Computed values

(11-20) ordered InP0.5As0.5 surface (space group No. 156), 4.3 Å film / DFT-PBE / conduction band minimum below the vacuum level 3.5 eV
BiSbSeTe2 (space group No. 12), atomically thin sheet, 2 layers / DFT (LDA) / conduction band minimum below the vacuum level 4.8 eV
(010) Hg2CdTe3 surface (space group No. 44), 20.8 Å film / DFT-PBEsol / conduction band minimum below the vacuum level 4.7 eV
tungstenite (tungsten(IV) sulfide) (space group No. 194), atomically thin sheet, 2 layers / rev-vdW-DF2 / conduction band minimum below the vacuum level 4.2 eV [measured: WS2 (R3m): electron affinity 3.62 eV (film, 1 layer, inverse photoemission with UPS)]
Sc2Sb2S3Te3 (space group No. 8), atomically thin sheet, 1 layer / PBE+D3(BJ) (remark: doubtful) / conduction band minimum below the vacuum level 4.2 eV
(110) ordered PbS0.5Se0.5 surface (space group No. 123), 9.0 Å film / DFT-PBEsol / conduction band minimum below the vacuum level 3.8 eV
(001) ordered Sn0.25Si0.75 surface (space group No. 63), 4.0 Å film, hydrogen-capped / DFT (LDA) / conduction band minimum below the vacuum level 3.2 eV
(100) Na2KAsO4 surface (space group No. 121), 8.6 Å film / DFT (LDA) / conduction band minimum below the vacuum level 3.1 eV
CaZnF4 (space group I41/a), (001) surface, 5.5 Å film / DFT (LDA) / conduction band minimum below the vacuum level 3.0 eV
(100) LaSi2NbO8 surface (space group No. 119), 10.4 Å film / HSE06@PBE / conduction band minimum below the vacuum level 3.8 eV
(0001) corundum-type diindium trioxide surface, 9.7 Å film / MS2 / conduction band minimum below the vacuum level 4.9 eV [measured: In2O3 (Ia-3): electron affinity 4.5 eV]
(11-20) ordered In0.75Ga0.25P surface (space group No. 160), 8.2 Å film / DFT-PBEsol / conduction band minimum below the vacuum level 4.0 eV
In4Te2SeS (space group No. 6), atomically thin sheet, 1 layer / DFT (LDA) / conduction band minimum below the vacuum level 4.6 eV
(11-20) ordered Cd0.5Zn0.5S surface (space group No. 156), 5.9 Å film / DFT-PBEsol / conduction band minimum below the vacuum level 3.8 eV
(110) BSbO4 surface (space group No. 141), 6.7 Å film / r²SCAN+D3(BJ)-ATM / conduction band minimum below the vacuum level 6.3 eV
cadmium dichloride (space group No. 166), atomically thin sheet, 4 layers / DFT-PBE / conduction band minimum below the vacuum level 4.4 eV
(11-20) HfCaO2F2 surface (space group No. 160), 7.4 Å film / DFT-PBE / conduction band minimum below the vacuum level 1.6 eV
NaCl, (110) film, about 8 Å thick, with Ag for the outermost Na / DFT-PBE / conduction band minimum below the vacuum level 4.4 eV
(11-20) silver indium ditelluride surface (space group No. 160), 8.8 Å film / DFT-PBEsol / conduction band minimum below the vacuum level 4.4 eV
mercury(II) telluride, (110) slab, about 14 Å thick, with Se for the outermost Te / DFT-PBE / conduction band minimum below the vacuum level 5.0 eV
(110) zincblende gallium mononitride surface (space group No. 216), 6.4 Å film / DFT-PBE / conduction band minimum below the vacuum level 4.1 eV [measured: GaN (P63mc): electron affinity 4.1 eV (n-type)]
(010) In3AsSb2 surface (space group No. 44), 6.9 Å film / DFT-PBE / conduction band minimum below the vacuum level 4.3 eV
(100) ZrHfSr2O6 surface (space group No. 87), 5.7 Å film / DFT-HSE06 / conduction band minimum below the vacuum level 1.3 eV
(110) zincblende cadmium(II) selenide surface, 17.2 Å film / PBEsol+D3(BJ) / conduction band minimum below the vacuum level 4.7 eV [measured: CdSe (hexagonal, P63mc): electron affinity 4.95 eV]
(11-20) 2H-aluminium nitride surface, 9.4 Å film / revPBE / conduction band minimum below the vacuum level 2.6 eV [measured: AlN (P63mc): electron affinity 1.9 eV]
CuAlTe2 (space group I-42d), (110) surface, 8.5 Å film / DFT-PBE / conduction band minimum below the vacuum level 3.9 eV
(100) ordered In0.5Ga0.5P surface (space group No. 31), 6.1 Å film / HSE06@PBE / conduction band minimum below the vacuum level 4.1 eV
(110) SnTiS4 surface (space group No. 74), 5.0 Å film / HSE03 / conduction band minimum below the vacuum level 5.0 eV
(001) B1 scandium(III) nitride surface, 6.7 Å film / DFT-PBE / conduction band minimum below the vacuum level 3.3 eV
(111) FeSr2H6 surface (space group No. 225), 4.3 Å film / DFT-PBEsol (remark: doubtful) / conduction band minimum below the vacuum level 1.0 eV
(11-20) GaInPSb surface (space group No. 160), 6.4 Å film / DFT-PBEsol / conduction band minimum below the vacuum level 4.6 eV
(010) ordered In0.5Ga0.5N surface (space group No. 26), 5.8 Å film / DFT-PBE / conduction band minimum below the vacuum level 4.0 eV